r2SCAN+D3(BJ) predicts that delta-AuSn in P63/mmc (+1.2% biaxial strain in the (0001) plane) has a volume of 22.8 Å³/atom. In experiments on unstrained AuSn (P63/mmc), the volume is 22.35 Å³/atom (diffraction). r2SCAN+rVV10 gives S$_7$SeTa$_2$W$_2$ in P3m1, #156 a volume of 19.0 Å³/atom. GGA-PBEsol gives ordered Zr$_2$In$_{0.5}$Al$_{0.5}$ in P-6m2, #187 a volume of 20.8 Å³/atom. HSE gives CdHg$_2$S$_3$SeZn in Pm, #6 a volume of 25.0 Å³/atom. MACE-MPA-0+D3(BJ) (machine-learned potential) gives GaAlSeS in P3m1 a volume of 23.2 Å³/atom. PET-OMAD-S (machine-learned potential) gives ordered AlP$_{0.2}$As$_{0.8}$ in I-4m2, #119 a volume of 22.4 Å³/atom. HSE06+D3(BJ) predicts that Cu$_2$S in C2/m, #12 has a volume of 13.9 Å³/atom. In experiments on Cu2S (P43212), the volume is 15.02 Å³/atom (diffraction). r²SCAN predicts that ordered Hf$_{0.5}$Ti$_{0.5}$Ge in R-3m, #166 has a volume of 18.6 Å³/atom. PET-OMat-S (machine-learned potential) gives ordered ScSe$_{0.5}$Te$_{0.5}$ in R-3m, #166 a volume of 23.1 Å³/atom. MACE-MPA-0 (machine-learned potential) gives BiCa$_2$NbO$_6$ in C2/m, #12 a volume of 14.4 Å³/atom. PET-OMat-S (machine-learned potential) gives AsNa$_2$Se$_4$Tl in I-42m, #121 a volume of 30.6 Å³/atom. PBEsol+D3(BJ) gives Au$_3$RbS$_2$ in P-3m1, #164 a volume of 24.1 Å³/atom. r²SCAN predicts that Pd$_4$W in I4/mmm, #139 has a volume of 15.0 Å³/atom. HSE06+D3(BJ) gives Pt$_3$SSe$_2$Te$_3$ in P3m1, #156 (+1% uniaxial strain along [1-100]) a volume of 20.6 Å³/atom. r²SCAN predicts that LiNi2Sb in Fm-3m has a volume of 13.1 Å³/atom. GGA-PBEsol gives AgAl$_6$Au$_3$Sr$_2$ in P-6m2, #187 a volume of 19.6 Å³/atom. r2SCAN+rVV10 predicts that KLiBe2P2 in C2/m has a volume of 17.0 Å³/atom. TM predicts that As$_4$Ge$_4$NbTaTi$_2$ in I4mm, #107 has a volume of 16.4 Å³/atom. HSE gives MgCd2Se3 in Cmc21 a volume of 28.1 Å³/atom. r²SCAN predicts that LaSc2InN in P4/mmm has a volume of 21.2 Å³/atom. optB88-vdW gives 3R-TaS2 in R3m (-1% biaxial strain in the (0001) plane) a volume of 19.5 Å³/atom. When unstrained TaS2 (Fmm2) is measured, the volume is 35.06 Å³/atom (diffraction). r²SCAN gives C54 Ge$_2$Ti (-1% biaxial strain in the (100) plane) a volume of 15.6 Å³/atom. In the lab, unstrained Ge2Ti (Fddd) shows a volume of 15.97 Å³/atom (diffraction). GFN1-xTB (tight binding) gives CSi in Ama2, #40 (remark: doubtful: it relaxed to a cell whose proportions differ from the given one's by over 8%) a volume of 12.0 Å³/atom. When CSi (R3m) is measured, the volume is 10.35 Å³/atom (diffraction). r²SCAN predicts that Br$_3$CsK$_2$ in I4/mmm, #139 has a volume of 41.1 Å³/atom. r²SCAN gives Ru$_5$Si$_4$Ta in P4/mmm, #123 a volume of 13.0 Å³/atom. GGA-PBEsol gives InNi$_5$ in Cmmm, #65 a volume of 11.8 Å³/atom. optPBE-vdW gives Al$_9$Nb$_2$Ti in Fmmm, #69 (at 5 GPa) a volume of 15.5 Å³/atom. PET-OMat-S (machine-learned potential) gives LiRh2Al in Fm-3m a volume of 13.0 Å³/atom. r²SCAN gives SrRhGa in P4/nmm (+1.5% biaxial strain in the (001) plane) a volume of 24.2 Å³/atom. DFT-LDA gives Co$_2$RuSn in Fm-3m, #225 a volume of 13.0 Å³/atom. PET-OMAD-S (machine-learned potential) predicts that As$_3$Ge$_2$PSn$_2$ in C2, #5 has a volume of 24.4 Å³/atom. GGA-PBEsol gives MgZnSn2As4 in I-4 (+2% biaxial strain in the (100) plane) a volume of 26.7 Å³/atom.